When the point defect Va(O)× (3-fold site) in Ti3N2O3 (Cmcm) (48-atom simulation cell, with respect to the elemental phases) is calculated with GGA-PBE (remark: doubtful: it includes the strain energy of another functional's geometry), the formation energy is 4.8 eV.
We ran GGA-PBEsol on the point defect Va(N)× (next to 1 B) in AlBN2 (P3m1) (36-atom supercell at -1% (0001) epitaxial strain) and found that its largest shift of a host atom is 0.165 Å.
When a (110)-oriented GeSiO4 surface (C222_1) (film thickness 15.2 Å) is calculated with optB88-vdW, the computed smallest direct gap is 4.046 eV.
When WMoO6 (Cmm2) is calculated with GGA-PBE (remark: doubtful), the electron effective mass is 0.40 m_e.
We ran revPBE on a (111)-oriented Cu3Au-type VPt3 surface (film thickness 8.9 Å) (remark: doubtful: it includes the strain energy of another functional's geometry) and found that its surface energy is 1.5 J/m2.
In experiments on bulk SnS2 (4-layer polytype, P63mc), the band gap is 2.22 eV (optical absorption). When a sheet of 4H-SnS2 (P63mc) (1 layer) is calculated with GLLB-SC, the computed band gap is 2.8 eV.
When the (11-20) surface of LiScS2 (R-3m) (3.7 Å film) is calculated with optB88-vdW, the ionization potential is 6.3 eV.
We ran r2SCAN+rVV10 on a (001)-oriented Nb3Mo4 surface (C2/m) (film thickness 14.2 Å) and found that its density of states within about 0.2 eV of the Fermi level is 0.745 states/eV per atom.
When the point defect Zr(Hf) (site 1 of 2) in Hf3Ti2N5 (R-3m) (x_Zr = 16.7%) is calculated with GGA-PBE, the lattice constant a is 3.152 Å, the mean distance from the doped site to its 6 nearest neighbours is 2.284 Å and the change in volume per atom is 0.303 %.
When the point defect Va(Te)× in Ge2STe (Cm) (cell size N_atoms = 36) is calculated with RPBE, the computed gap between filled and empty levels is 0.136 eV.
Experiment gives MgF2 (P42/mnm) a volume of 10.87 Å³/atom (diffraction). We ran r²SCAN on rutile MgF2 (P42/mnm) and found that its volume is 11 Å³/atom.
When SnGeSi22 (P1) is calculated with GFN1-xTB (tight binding), the Vickers hardness (empirical estimate) is 6.730 GPa, the longitudinal speed of sound in a polycrystal is 7.546 km/s, the transverse speed of sound in a polycrystal is 4.221 km/s and the elastic Debye temperature is 496.4 K.
When the (101) surface of rutile GeO2 (P42/mnm) (9.6 Å film) is calculated with LDA, the mean distance to the nearest neighbour is 1.831 Å, the distance between the film's outermost nuclei is 8.789 Å and the shortest distance between two atoms is 1.776 Å.
We ran GGA-PBE on a (100)-oriented In4AlSb5 surface (Imm2) (film thickness 4.6 Å) and found that its computed band gap is 1.2 eV.
When the (010) surface of BiSbTe4 (C2/m) (4.6 Å film) is calculated with GGA-PBEsol, the electron affinity is 3.6 eV.
Experiment gives unstrained SmMn2Si2 (ThCr2Si2 type, I4/mmm) a = 3.99, c = 10.509 Å (polycrystal, X-ray diffraction). When SmMn2Si2 (I4/mmm) ((001) biaxial strain ε∥ = -3%, ordered-cell indexing) is calculated with GGA-PBEsol, the lattice constant a is 3.762 Å and the lattice constant c is 10.70 Å.